Simulation summary

Os4PtBe3 (P4/mmm)
functional: r²SCAN
theoretical Eg: 0.0 eV

Cd3IBr5 (Cm)
functional: HSE06+D3
theoretical Eg: 3.6 eV

Zn2PdBr6 (C2, no. 5)
functional: HSE
theoretical Eg: 2.6 eV

BiCr3Se6 (C2/m)
functional: HSE
theoretical Eg: 0.8 eV

BaCu2Se2 (Pnma)
functional: HSE
theoretical Eg: 1.7 eV
measured: band gap 1.63 eV (diffuse reflectance)

CsHgCl3 (I4/mmm, no. 139)
functional: HSE
theoretical Eg: 1.4 eV

Cs2LiAlCl6 (Fm-3m)
functional: HSE
theoretical Eg: 5.4 eV

lithium pertechnetate (LiTcO4) (Fd-3m, no. 227)
functional: HSE
theoretical Eg: 4.7 eV

Ti2VB4C (R-3m)
functional: r²SCAN
theoretical Eg: 0.0 eV

Cs2CuScCl6 (Fm-3m, no. 225)
functional: HSE
theoretical Eg: 3.7 eV

HoCuAsH (P4/nmm, no. 129)
functional: HSE
remark: 4f levels left out
theoretical Eg: 0.0 eV

Y2MgPd2 (P4/mbm, no. 127)
functional: r²SCAN
theoretical Eg: 0.0 eV

KSr3TaO6 (R-3c, no. 167)
functional: r²SCAN
theoretical Eg: 4.4 eV

TaSeS3 (P-1, no. 2)
functional: HSE
theoretical Eg: 0.9 eV

KPb2Br5 (I4/mcm, no. 140)
functional: r2SCAN+rVV10
theoretical Eg: 3.3 eV
measured: KPb2Br5 (monoclinic, P21/c): optical gap 3.46 eV (optical absorption edge)

tin niobate (SnNb2O6) (R3, no. 146)
functional: HSE
theoretical Eg: 3.2 eV
measured: SnNb2O6 (C2/c): optical gap 2.33 eV (roughly, with about 2.45 eV in most powders from a flux, at an unstated temperature, by diffuse reflectance)